1. Pb2CaB6O12 (R-3): HSE06 hybrid DFT mean atomic volume 12.6 Å3/atom
2. CuBiW2O8 (P1): DFT (PBEsol) mean atomic volume 13.3 Å3/atom [experimental value: volume 13.12 Å³/atom (diffraction)]
3. Mo3SSe5 (Cm), -1.5% biaxial strain in the (001) plane: r²SCAN+D3(BJ) mean atomic volume 19.5 Å3/atom
4. AgHgPS4 (I-4): DFT (PBEsol) mean atomic volume 23.6 Å3/atom
5. tetragonal yttrium bismuth oxide YBiO4 (I4_1/amd): DFT (PBEsol) mean atomic volume 15.4 Å3/atom
6. tetragonal Fe3Ni5 intermetallic (P4/mmm), at 3 GPa: EAM (force field) mean atomic volume 10.3 Å3/atom
7. cubic zirconium titanium oxide Zr3TiO8 (P-43m), at 2.5 GPa: PET-OMAD-S (machine-learned potential) mean atomic volume 10.6 Å3/atom
8. cubic IrMn7 intermetallic (Fm-3m): optB88-vdW mean atomic volume 11.3 Å3/atom
9. rhombohedral Ni2RhAl4 intermetallic (R-3m): r2SCAN meta-GGA mean atomic volume 13.5 Å3/atom
10. Au5Cu (P-62m): DFT (PBEsol) mean atomic volume 16.5 Å3/atom
11. triclinic lanthanum nickel platinum oxide La4Ni3PtO10 (P-1), -3% biaxial strain in the (001) plane: SevenNet-l3i5 (machine-learned potential) mean atomic volume 13.1 Å3/atom
12. tetragonal MgY2 intermetallic (I4/mmm): PET-OMat-S (machine-learned potential) mean atomic volume 29.1 Å3/atom
13. Ti3Mo5 (P4/mmm): PET-OMat-S (machine-learned potential) mean atomic volume 15.8 Å3/atom
14. trigonal Fe2Ga intermetallic (P-3m1): PET-OMat-S (machine-learned potential) mean atomic volume 12.5 Å3/atom
15. rhombohedral Pt2Pb5 intermetallic (R-3m): r²SCAN+rVV10 mean atomic volume 26.4 Å3/atom
16. hexagonal AlRbPH (P6_3mc): DFT (PBEsol) mean atomic volume 21.3 Å3/atom